Sb2OS2 (P-1): calculated and measured properties

Density. Calculations give 5.2 g/cm³ with HSE06+D3. Experiment gives 4.68 g/cm³ (kermesite), 4.7 g/cm³ (kermesite) and 4.6 g/cm³ (kermesite, specific gravity of natural mineral).

Volume. Calculations give 20.66 Å³/atom with HSE06+D3. In the lab it is 22.01 Å³/atom (diffraction) and 21.36 Å³/atom (diffraction).